Computed values

Formula, Symmetry, System, experiment, Functional, Result
GeHf2O8Sn, No. 119, -, -, DFT-PBE, cell parameter a 6.771 Å; cell length c 6.578 Å; density 7.447 g/cm3; average distance from each atom to its closest neighbor 1.904 Å; average distance from Ge to its 4 nearest neighbors 1.778 Å
Ga4In4SSe7, No. 6, -, -, PBE+D3(BJ), cell parameter a 6.700 Å; b 3.873 Å; cell length c 16.35 Å; conventional unit-cell parameter β 90.00 °
iron(II) aluminate, No. 141, "Au_Fe, 1 out of 4", -, DFT-PBEsol, "cell parameter a 5.785 Å; cell length c 8.246 Å; doped-site bond distance d_avg, averaged over the 4 nearest neighbours 2.146 Å; volumetric strain based on volume per atom 2.796 %"
Ag2AlSc, No. 225, -, a = 6.564 Å (diffraction), DFT-PBEsol, cell parameter a 6.512 Å
2H-tungsten(IV) selenide, -, "Bi_Se, (0001)-oriented, in-plane biaxial strain of -0.5%, 1 of 16 sites doped", -, PBE+D3(BJ), "cell parameter a 3.264 Å; cell length c 13.07 Å; doped-site bond distance d_avg, averaged over the 3 nearest neighbours 2.868 Å; volumetric strain based on volume per atom 1.997 %"
Sc4InN5, I4/mmm, -, -, DFT-PBE, cell parameter a 3.218 Å; cell length c 22.90 Å
HfO6Pb2Sn, No. 38, "N_O (site 5 of 5), doped with 8.33% nitrogen", -, DFT-PBE, "cell parameter a 4.149 Å; b 8.323 Å; cell length c 8.420 Å; doped-site bond distance d_avg, averaged over the 2 nearest neighbours 2.159 Å; volumetric strain based on volume per atom 1.138 %"
LaPtGe, I41md, -, "a = 4.266, c = 14.955 Å (powder XRD)", DFT-PBEsol, cell parameter a 4.245 Å; cell length c 14.92 Å; density 10.04 g/cm3; average distance from each atom to its closest neighbor 2.721 Å; smallest interatomic separation 2.465 Å
GaSeTeTl, No. 160, -, -, PBE+D3(BJ), cell parameter a 4.110 Å; cell length c 24.49 Å; density 6.684 g/cm3; average distance from each atom to its closest neighbor 2.674 Å; average layer-to-layer distance 8.162 Å
NbO8Ta2Ti, No. 44, -, -, DFT-PBEsol, cell parameter a 6.768 Å; b 6.853 Å; cell length c 5.889 Å; density 7.669 g/cm3; average distance from each atom to its closest neighbor 2.000 Å; smallest interatomic separation 1.981 Å
Se2Te2TiV, No. 6, -, -, PBE+D3(BJ), cell parameter a 6.097 Å; b 3.519 Å; cell length c 6.202 Å; density 6.387 g/cm3; average distance from each atom to its closest neighbor 2.570 Å; conventional unit-cell parameter β 90.29 °
ordered Al0.5Ga1.5O3, No. 146, -, -, DFT-PBE, cell parameter a 5.001 Å; cell length c 13.51 Å; density 5.656 g/cm3; average distance from each atom to its closest neighbor 1.927 Å; average distance from Ga to its 6 nearest neighbors 2.030 Å
CaCdF4, Pmmn, "Ag substituting for Ca, 1 in 4", -, DFT-PBE, "cell parameter a 3.772 Å; b 5.509 Å; cell length c 8.034 Å; doped-site bond distance d_avg, averaged over the 8 nearest neighbours 2.406 Å; volumetric strain based on volume per atom 0.626 %"
Mo3S8V, No. 44, "Sc_Mo (site 2 of 2), 1 out of 6", -, PBE+D3(BJ), "cell parameter a 3.189 Å; b 23.74 Å; cell length c 5.524 Å; doped-site bond distance d_avg, averaged over the 6 nearest neighbours 2.480 Å; volumetric strain based on volume per atom 2.641 %"
ordered Hf0.75Zr0.25O2, No. 115, "Si_Hf (site 2 of 2), doped with 8.33% silicon", -, DFT-PBEsol, "cell parameter a 3.563 Å; cell length c 10.27 Å; doped-site bond distance d_avg, averaged over the 4 nearest neighbours 1.693 Å; volumetric strain based on volume per atom -1.103 %"
ordered HgSe0.5Te0.5, No. 156, -, -, DFT-PBE, cell parameter a 4.569 Å; cell length c 7.493 Å
Mg4O7Zn3, No. 12, -, -, DFT-r2SCAN, cell parameter a 9.480 Å; b 4.226 Å; cell length c 6.687 Å
WMoS2Te2, P-6m2, "P substituting for Te, 1 in 8", -, rev-vdW-DF2, "cell parameter a 3.288 Å; cell length c 13.37 Å; doped-site bond distance d_avg, averaged over the 3 nearest neighbours 2.440 Å; volumetric strain based on volume per atom -2.292 %"
GeSi2C2Sn, I-4m2, "Ga substituting for Ge, 1 in 5", -, DFT-r2SCAN, "cell parameter a 3.465 Å; cell length c 15.39 Å; doped-site bond distance d_avg, averaged over the 4 nearest neighbours 2.302 Å; volumetric strain based on volume per atom -0.257 %"
ordered Mg0.6Zn0.4O, No. 12, -, -, DFT-PBE, cell parameter a 10.05 Å; b 3.031 Å; cell length c 7.416 Å
CsPbI3, I4/mcm, -, -, DFT-PBE, cell parameter a 8.840 Å; cell length c 12.96 Å
As3B2Ga, No. 8, -, -, DFT-r2SCAN, cell parameter a 6.245 Å; b 10.75 Å; cell length c 3.563 Å
magnesium chromite, No. 141, "F_O, 1 out of 16", -, DFT-r2SCAN, "cell parameter a 5.957 Å; cell length c 8.287 Å; doped-site bond distance d_avg, averaged over the 4 nearest neighbours 2.151 Å; volumetric strain based on volume per atom 1.670 %"
zinc blende gallium(III) nitride, No. 216, "P_N, 1 out of 16", -, DFT-PBE, "cell parameter a 4.609 Å; doped-site bond distance d_avg, averaged over the 4 nearest neighbours 2.236 Å; volumetric strain based on volume per atom 4.003 %"
MoNbSe8W2, No. 44, "P_Se (site 1 of 4), doped with 6.25% phosphorus", -, PBE+D3(BJ), "cell parameter a 3.314 Å; b 24.95 Å; cell length c 5.745 Å; doped-site bond distance d_avg, averaged over the 3 nearest neighbours 2.420 Å; volumetric strain based on volume per atom -1.268 %"
AlAsIn2P2, No. 156, -, -, DFT-PBE, cell parameter a 4.158 Å; cell length c 10.16 Å
AlC4SiTa6, No. 187, "O_C (site 1 of 2), 1 out of 16", -, DFT-r2SCAN, "cell parameter a 3.116 Å; cell length c 18.59 Å; doped-site bond distance d_avg, averaged over the 6 nearest neighbours 2.313 Å; volumetric strain based on volume per atom 0.126 %"
Ga2AlAs2Sb, P3m1, -, -, DFT-r2SCAN, cell parameter a 4.121 Å; cell length c 10.12 Å
manganese monosulfide, No. 166, -, -, DFT-PBEsol, cell parameter a 3.573 Å; cell length c 8.651 Å
InO4ScZn, No. 160, "Al_Zn, 1 out of 4", -, DFT-r2SCAN, "cell parameter a 3.416 Å; cell length c 26.34 Å; doped-site bond distance d_avg, averaged over the 4 nearest neighbours 1.821 Å; volumetric strain based on volume per atom -0.181 %"
CHf5N4, No. 87, -, -, DFT-PBE, cell parameter a 7.210 Å; cell length c 4.556 Å
GaInO3, No. 161, -, -, DFT-r2SCAN, cell parameter a 5.265 Å; cell length c 13.82 Å; density 6.982 g/cm3; average distance from each atom to its closest neighbor 1.980 Å; smallest interatomic separation 1.946 Å